When the (11-20) surface of GaAlP2 in P3m1 (11.5 Å film) is calculated with LDA, the ionization energy is 5.6 eV.
We ran LDA on a Zr substitutional on W (Zr$_\text{W}$) (next to 4 Ge and 6 Si) in orthorhombic WSiGe in Pmmn (12.5% Zr-doped) and found that its density of states within about 0.4 eV of the Fermi level is 0.256 states/eV per atom.
When orthorhombic ordered RuP$_{0.5}$Sb$_{0.5}$ in Pmn2$_{1}$ is calculated with PBE, the energy of formation is -0.3 eV/atom.
When Al3Nb3N8 in Pm is calculated with rev-vdW-DF2, the mean electron mass is 1.03 m_e.
When rhombohedral ordered Al$_{0.5}$In$_{1.5}$O$_{3}$ in R3 is calculated with LDA (VWN), the calculated band gap is 1.5 eV.
We ran revPBE+D3(BJ) on the (0001) surface of Cu3Sn in P63/mmc (8.4 Å film) (remark: doubtful: it includes the strain energy of another functional's geometry) and found that its surface energy is 2.0 J/m2.
When a neutral C interstitial in SnSi5C6 in P3m1 (36-atom cell) is calculated with RPBE+D3, the net spin moment of the cell is 2 μB and the largest spin moment on one atom is 0.243 μB.
We ran PBEsol on a neutral Cu interstitial in Si4C3Ge in Amm2 (32-atom cell, from the pure elements) and found that its defect formation energy is 2.4 eV.
We ran HSE06 on a (001) film of ZrSi2 (about 9 Å thick, with Ta for the outermost Zr) and found that its work function is 4.7 eV.
When a neutral Ca monovacancy (V$_\text{Ca}$) (next to 12 Al and 4 Cu) in tetragonal intermetallic Ca$_{2}$CuAl$_{7}$ in P4mm (vs. pure elements, 40 atoms/cell) is calculated with PBE+D4 (remark: doubtful: it includes the strain energy of another functional's geometry), the defect formation energy is 3.1 eV.
We ran MACE-MPA-0 (machine-learned potential) on tetragonal BiSi$_{2}$TaO$_{8}$ in I$\bar{4}$m2 and found that its energy of formation is -2.5 eV/atom.
When a sheet of Bi2Sb2Se5S is calculated with PBE, the energy of formation is -0.3 eV/atom.
When the (11-20) surface of CaFI in P63/mmc (11.0 Å film) is calculated with HSE06@PBE, the calculated smallest direct gap is 4.722 eV.
We ran vdW-DF-cx on a neutral Te interstitial in BiSb3Se3Te3 in Cm (30-atom cell, from the pure elements) (remark: doubtful: it includes the strain energy of another functional's geometry) and found that its defect formation energy is 2.0 eV.
We ran SevenNet-0 (machine-learned potential) on trigonal barium titanium vanadium sulfide Ba$_{2}$TiVS$_{6}$ in P$\bar{3}$m1 and found that its energy of formation is -1.5 eV/atom.
We ran PBE on rhombohedral indium aluminum zinc oxide InAlZnO$_{4}$(11$\bar{2}$0) surface in R3m (t$_{film}$ = 4.9 Å) and found that its surface energy is 1.1 J/m2.
We ran SCAN on a La substitutional on Mg (La$_\text{Mg}$) in monoclinic magnesium zinc oxide MgZn$_{2}$O$_{3}$ in P2$_{1}$ (1 in every 4 substituted) (remark: doubtful: it includes the strain energy of another functional's geometry) and found that its substitution energy is 0.5 eV.
When an ultrathin sheet of trigonal magnesium aluminum hydride MgAl$_{2}$H$_{8}$ in P$\bar{3}$m1 (3 ML) is calculated with LDA, the ionization energy is 7.5 eV.
When rhombohedral ordered Ge$_{0.75}$Si$_{0.25}$(11$\bar{2}$0) surface in R3m (9.9 Å thick hydrogen-passivated film) is calculated with MS2, the ionization energy is 4.7 eV.
We ran PBE on the (1 0 0) facet of pyrolusite (MnO$_{2}$) (t$_{film}$ = 4.5 Å) (remark: not the ground state) and found that its mean distance to the nearest neighbour is 1.820 Å, its distance between the film's outermost nuclei is 3.941 Å and its shortest distance between two atoms is 1.820 Å.
When the (100) surface of Ti3NbN4 in I4/mmm (4.3 Å film) is calculated with optB88-vdW, the work function is 3.1 eV.
We ran r2SCAN on an In substitutional on Pd (In$_\text{Pd}$) in orthorhombic Pt$_{2}$Pd$_{2}$GeSn in Pmmm (25% In-doped) and found that its lattice constant a is 3.789 Å, its lattice constant b is 4.109 Å, its lattice constant c is 7.127 Å, its mean distance from the doped site to its 9 nearest neighbours is 2.916 Å and its change in volume per atom is 3.116 %.
When a neutral interstitial Cu atom (Cu$_\text{i}$) in rhombohedral lithium niobium fluoride LiNbF$_{6}$ in R$\bar{3}$ (in-plane biaxial strain of -2%, (0001) orientation (pseudocubic {111}), 32-atom simulation cell) is calculated with PBEsol, the largest shift of a host atom is 0.344 Å.
We ran RPBE on rhombohedral ZnSiN$_{2}$(11$\bar{2}$0) surface in R$\bar{3}$m (t$_{film}$ = 5.6 Å) and found that its electron affinity is 3.5 eV.
We ran BKS (force field) on rutile-type SiO$_{2}$ and found that its volume is 8 Å³/atom. As measured, it has a volume of 7.77 Å³/atom (diffraction).
We ran HSE06@PBE on Al4SbAs3 in P-43m and found that its calculated band gap is 1.3 eV.
When chalcopyrite SnBeAs$_{2}$(1 1 0) surface (t$_{film}$ = 15.8 Å) is calculated with PBEsol+D3(BJ), the ionization energy is 4.9 eV.
We ran PBEsol on FeB-type ZrGe (remark: doubtful) and found that its density of states within about 0.2 eV of the Fermi level is 0.230 states/eV per atom.
When a neutral Hf monovacancy (V$_\text{Hf}$) in rhombohedral ordered Hf$_{0.5}$Ti$_{0.5}$C in R$\bar{3}$m (vs. pure elements, 28 atoms/cell) is calculated with PBEsol (remark: doubtful: it includes the strain energy of another functional's geometry), the defect formation energy is 9.3 eV.
When rhombohedral titanium aluminum carbide TiAlC$_{2}$ in R$\bar{3}$m is calculated with PET-OMAD-S (machine-learned potential), the bulk modulus is 255 GPa.
We ran rigid-ion Morse (force field) on monoclinic magnesium zinc tin oxide Mg$_{3}$ZnSn$_{2}$O$_{8}$ in Pm and found that its volume is 11 Å³/atom.
We ran PBE on monoclinic BaPCl in Cc and found that its hole mass (harmonic mean over directions) is 1.104 m_e.